Calculated properties

Q: What does GW (G0W0 from LDA) give for SrTiO3 (space group P4mm) (at 20 GPa)?
A: The theoretical minimum direct energy gap is 3.937 eV.
As measured, SrTiO3 (cubic perovskite, Pm-3m) at ambient pressure has a smallest direct gap of 3.77 eV (single crystal, 300 K, spectroscopic ellipsometry).

Task: estimate the DFT (LDA) result for WMoSe4 (space group P-6m2) (+1.5% biaxial strain in the (0001) plane).
Answer: theoretical minimum direct energy gap 1.237 eV
In experiments on unstrained WMoSe4 (alloy, P63/mmc), the smallest direct gap is 1.56 eV (optical absorption at room temperature).

Task: estimate the DFT (LDA) result for Ge₃SiO₈ (space group Cmmm) ((001)-plane biaxial strain: +2%).
Answer: theoretical minimum direct energy gap 1.996 eV

Q: What does r2SCAN+D3(BJ) give for HgCd₇Se₆Te₂ (space group Amm2)?
A: The theoretical minimum direct energy gap is 0.685 eV.

Q: What does PBE0@PBE give for spinel ZnIn2O4 (space group Fd-3m)?
A: The theoretical minimum direct energy gap is 3.603 eV.

Q: What does hybrid DFT (HSE06) give for PtHfGe (space group F4̄3m) (keeping the TiPtGe lattice)?
A: The theoretical minimum direct energy gap is 2.931 eV.

Task: estimate the RPBE result for LaBiAl2O6 (space group P4/mmm).
Answer: theoretical minimum direct energy gap 3.053 eV

Task: estimate the PW91 result for cubic BaZrO3 (space group Pm-3m) (-0.8% uniaxial strain along [111]).
Answer: theoretical minimum direct energy gap 3.349 eV
When unstrained BaZrO3 (cubic perovskite, Pm-3m) is measured, the smallest direct gap is 4.86 eV (UV-visible transmittance).